Calculated properties

compound	space group	theory	cell volume per atom [Å3/atom]	experiment
portlandite CaH2O2	-	vdW-DF-cx	10.6	volume 10.96 Å³/atom (diffraction)
SnSiO4	Pmn2_1	MACE-MPA-0 (machine-learned potential)	10.2	-
BiSbSeTe2	R3m	PBE+D3(BJ)	30.7	-
spinel CdAl2O4	Fd-3m	MACE-MPA-0+D3(BJ) (machine-learned potential)	10.6	-